At the DFT-PBE level, intermetallic ZrFeAl [Amm2] shows a lattice constant a of 8.372 Å, a lattice constant b of 5.160 Å and a lattice constant c of 8.833 Å.
According to DFT-PBE, Cu₂NF [P-4m2] (+1.5% biaxial strain in the (001) plane) has a lattice constant a of 2.985 Å, a lattice constant c of 5.544 Å, a density of 5.383 g/cm³, a mean distance to the nearest neighbour of 1.967 Å, a shortest distance from N to its first shell of neighbours of 1.891 Å and a longest distance from N to its first shell of neighbours of 1.891 Å.
According to DFT (r2SCAN), GaSb [I-4m2] (at 0.5 GPa) has a lattice constant a of 5.452 Å, a lattice constant c of 3.124 Å, a density of 6.848 g/cm³, a mean distance to the nearest neighbour of 2.836 Å, a shortest distance from Ga to its first shell of neighbours of 2.836 Å and a longest distance from Ga to its first shell of neighbours of 3.124 Å. When GaSb (F-43m) at ambient pressure is measured, the density is 5.6137 g/cm³ (single crystal, 298 K).
At the DFT (r2SCAN) level, NaCdSb [Pnma] (+2.4% biaxial strain in the (100) plane) shows a lattice constant a of 7.871 Å, a lattice constant b of 4.858 Å, a lattice constant c of 8.728 Å, a density of 5.118 g/cm³, a mean distance to the nearest neighbour of 3.040 Å and a shortest distance from Cd to its first shell of neighbours of 2.941 Å.
At the DFT-PBEsol level, rutile NbO₂ shows a lattice constant a of 4.920 Å, a lattice constant c of 2.885 Å, a density of 5.940 g/cm³ and a mean distance to the nearest neighbour of 2.011 Å. Experiment gives NbO2 (P42/mnm) a = 4.84 Å (rutile) and a density of 5.9 g/cm³ (rutile type).
According to DFT (r2SCAN), titanium tungsten niobium oxide (TiW₂NbO₈) [Pmmm] (+2% uniaxial strain along [010]) has a lattice constant a of 2.800 Å, a lattice constant b of 6.993 Å, a lattice constant c of 6.931 Å, a density of 7.788 g/cm³, a mean distance to the nearest neighbour of 1.994 Å and a shortest distance from W to its first shell of neighbours of 1.965 Å.
At the DFT-PBE level, indium copper oxide (InCuO) [Pma2] shows a lattice constant a of 6.521 Å, a lattice constant b of 3.873 Å, a lattice constant c of 8.615 Å, a density of 5.934 g/cm³, a mean distance to the nearest neighbour of 1.977 Å and a shortest distance from O to its first shell of neighbours of 1.827 Å.
According to rev-vdW-DF2, Sn8C7Ge [P3m1] (+0.8% biaxial strain in the (0001) plane) has a lattice constant a of 3.662 Å, a lattice constant c of 24.49 Å, a density of 6.458 g/cm³, a mean distance to the nearest neighbour of 2.229 Å, a shortest distance from C to its first shell of neighbours of 2.197 Å and a longest distance from C to its first shell of neighbours of 2.230 Å.
According to DFT (r2SCAN), SrCu2As2 [P-3m1] (-2.4% biaxial strain in the (0001) plane) has a lattice constant a of 3.957 Å, a lattice constant c of 7.420 Å, a density of 6.017 g/cm³, a mean distance to the nearest neighbour of 2.540 Å, a shortest distance from Cu to its first shell of neighbours of 2.399 Å and a longest distance from Cu to its first shell of neighbours of 2.425 Å.
According to r²SCAN+D3(BJ), VOCl [Pmmn] (-2.4% biaxial strain in the (001) plane) has a lattice constant a of 3.241 Å, a lattice constant b of 3.660 Å, a lattice constant c of 8.052 Å, a density of 3.560 g/cm³, a mean distance to the nearest neighbour of 2.076 Å and a shortest distance from Cl to its first shell of neighbours of 2.356 Å. In the lab, VOCl (orthorhombic Pmmn, paramagnetic) shows a = 3.77, b = 3.297, c = 7.907 Å (150 K, neutron powder diffraction, on the paper's own axes). In the lab, unstrained VOCl (FeOCl type, Pmmn) shows a density of 3.44 g/cm³ (298 K, pycnometer).
At the DFT-PBEsol level, HfTiGeSi₃ [C2] (+1% uniaxial strain along [100]) shows a lattice constant a of 4.987 Å, a lattice constant b of 8.435 Å, a lattice constant c of 5.025 Å, a density of 6.931 g/cm³, a mean distance to the nearest neighbour of 2.597 Å and a shortest distance from Ge to its first shell of neighbours of 2.593 Å.
According to DFT-PBE, B2 WMo [Pm-3m] has a lattice constant a of 3.170 Å, a density of 14.59 g/cm³ and a mean distance to the nearest neighbour of 2.745 Å.
According to DFT-PBEsol, GeSiO4 [P-421m] has a lattice constant a of 4.305 Å, a lattice constant c of 5.581 Å, a density of 5.289 g/cm³, a mean distance to the nearest neighbour of 1.795 Å, a shortest distance from O to its first shell of neighbours of 1.779 Å and a longest distance from O to its first shell of neighbours of 1.891 Å.
At the DFT-PBEsol level, IrPtNiAl3 [P4mm] shows a lattice constant a of 2.936 Å, a lattice constant c of 9.157 Å, a density of 11.08 g/cm³ and a mean distance to the nearest neighbour of 2.549 Å.
According to DFT-PBE, Pd₂Ni₃Si₃As₆ [I-43m] has a lattice constant a of 9.973 Å.
According to DFT (LDA), intermetallic MoCo₂Al [Fm-3m] has a lattice constant a of 5.763 Å, a density of 8.358 g/cm³, a mean distance to the nearest neighbour of 2.495 Å, a shortest distance from Al to its first shell of neighbours of 2.495 Å and a longest distance from Al to its first shell of neighbours of 2.495 Å.
According to DFT-PBEsol, Al₂PSb [R3m] has a lattice constant a of 4.106 Å, a lattice constant c of 20.24 Å, a density of 3.485 g/cm³, a mean distance to the nearest neighbour of 2.450 Å, a shortest distance from Sb to its first shell of neighbours of 2.591 Å and a longest distance from Sb to its first shell of neighbours of 2.657 Å.
According to PBE+D3(BJ), VReS₂Te₂ [P-6m2] (-1.5% biaxial strain in the (0001) plane) has a lattice constant a of 3.208 Å, a lattice constant c of 12.33 Å, a density of 8.409 g/cm³, a mean distance to the nearest neighbour of 2.526 Å, a shortest distance from Te to its first shell of neighbours of 2.701 Å and a longest distance from Te to its first shell of neighbours of 2.701 Å.
According to PBE+D3(BJ), SnReS4 [P-6m2] (-1.5% uniaxial strain along [1-100]) has a lattice constant a of 3.383 Å, a lattice constant c of 11.67 Å, a density of 6.143 g/cm³, a mean distance to the nearest neighbour of 2.485 Å, a shortest distance from Sn to its first shell of neighbours of 2.556 Å and a longest distance from Sn to its first shell of neighbours of 2.566 Å.
According to DFT-PBE, vanadium iridium sulfide (VIrS₄) [P2₁/c] (at 5 GPa) has a lattice constant a of 5.713 Å, a lattice constant b of 5.660 Å, a lattice constant c of 5.670 Å, a density of 6.729 g/cm³, a mean distance to the nearest neighbour of 2.348 Å and a mean distance from the Ir site to its 6 nearest neighbours of 2.367 Å.
At the DFT-PBEsol level, aluminum tantalum oxide (AlTaO₄) [Cmmm] (at 3 GPa) shows a lattice constant a of 6.363 Å, a lattice constant b of 6.475 Å, a lattice constant c of 2.976 Å, a density of 7.365 g/cm³, a mean distance to the nearest neighbour of 1.932 Å and a shortest distance from O to its first shell of neighbours of 1.924 Å. Measurements on AlTaO4 (alumotantite, Pbcn) at ambient pressure find a density of 7.47 g/cm³.
At the DFT-PBE level, intermetallic MnFe₆Pt [Cmmm] (at 3 GPa) shows a lattice constant a of 5.795 Å, a lattice constant b of 11.54 Å, a lattice constant c of 2.871 Å, a density of 10.12 g/cm³, a mean distance to the nearest neighbour of 2.462 Å and a shortest distance from Mn to its first shell of neighbours of 2.486 Å.
According to DFT-PBEsol, hexagonal La₂O₃ (-1.5% biaxial strain in the (0001) plane) has a lattice constant a of 3.846 Å, a lattice constant c of 6.152 Å, a density of 6.864 g/cm³, a mean distance to the nearest neighbour of 2.396 Å, a shortest distance from La to its first shell of neighbours of 2.323 Å and a longest distance from La to its first shell of neighbours of 2.687 Å. In experiments on unstrained La2O3 (P-3m1), a = 3.93, c = 6.139 Å (powder X-ray diffraction) and the density is 6.51 g/cm³ (theoretical full density).
At the DFT-PBEsol level, Ge₃Si₂C [Imm2] shows a lattice constant a of 3.613 Å, a lattice constant b of 3.709 Å, a lattice constant c of 15.77 Å, a density of 4.497 g/cm³, a mean distance to the nearest neighbour of 2.201 Å and a shortest distance from Si to its first shell of neighbours of 2.035 Å.
According to DFT-PBEsol, vanadium cadmium phosphide (V₂CdP₂) [P4mm] (at 10 GPa) has a lattice constant a of 3.583 Å, a lattice constant c of 6.269 Å, a density of 5.700 g/cm³, a mean distance to the nearest neighbour of 2.361 Å and a mean distance from the V site to its 4 nearest neighbours of 2.365 Å.
According to DFT (r2SCAN), iridium platinum nickel silicide (IrPtNi₂Si₄) [Pm] has a lattice constant a of 5.288 Å, a lattice constant b of 3.481 Å, a lattice constant c of 5.834 Å, a density of 9.542 g/cm³, a mean distance to the nearest neighbour of 2.349 Å and a β of the conventional cell of 90.28 °.
At the DFT-PBEsol level, an isolated sheet of indium selenide (InSe) shows a lattice constant a of 3.984 Å, a mean distance to the nearest neighbour of 2.636 Å and a height between the outermost atoms of 5.341 Å.
At the DFT (r2SCAN) level, Tl₃GeF₇ [P4/mbm] (-0.8% biaxial strain in the (001) plane) shows a lattice constant a of 7.885 Å, a lattice constant c of 5.991 Å, a density of 7.299 g/cm³, a mean distance to the nearest neighbour of 2.174 Å, a shortest distance from Ge to its first shell of neighbours of 1.806 Å and a longest distance from Ge to its first shell of neighbours of 1.810 Å.
According to DFT-PBEsol, α-Ga2O3 [R-3c] (at 3 GPa) has a lattice constant a of 4.978 Å, a lattice constant c of 13.37 Å, a density of 6.510 g/cm³, a mean distance to the nearest neighbour of 1.921 Å, a shortest distance from O to its first shell of neighbours of 1.921 Å and a longest distance from O to its first shell of neighbours of 2.068 Å. Measurements on Ga2O3 (α, D5_1 type, R-3c) at ambient pressure find a = 4.96, c = 13.42 Å. Measurements on Ga2O3 (α, R-3c) at ambient pressure find a density of 6.48 g/cm³ (293 K).
At the DFT-PBE level, intermetallic MnRhPd₄ [Pnma] shows a lattice constant a of 11.00 Å, a lattice constant b of 3.929 Å and a lattice constant c of 8.247 Å.
According to DFT (LDA), Pb4SeTe3 [R-3m] (-1.2% biaxial strain in the (0001) plane) has a lattice constant a of 4.405 Å, a lattice constant c of 44.21 Å, a density of 8.656 g/cm³, a mean distance to the nearest neighbour of 3.123 Å, a shortest distance from Te to its first shell of neighbours of 3.173 Å and a longest distance from Te to its first shell of neighbours of 3.179 Å.
At the DFT-PBEsol level, 4H-SiC [P63mc] (+2% uniaxial strain along [11-20]) shows a lattice constant a of 3.089 Å, a lattice constant c of 10.08 Å, a density of 3.161 g/cm³, a mean distance to the nearest neighbour of 1.890 Å, a shortest distance from Si to its first shell of neighbours of 1.889 Å and a longest distance from Si to its first shell of neighbours of 1.905 Å. Measurements on unstrained SiC (4-layer polytype, P63mc) find a density of 3.18 g/cm³ (ceramic, sintered, mixed 4H/6H, powder with 0.38 wt% O). Measurements on unstrained SiC (4H, P63mc) find a = 3.073, c = 10.053 Å (300 K, X-ray diffraction).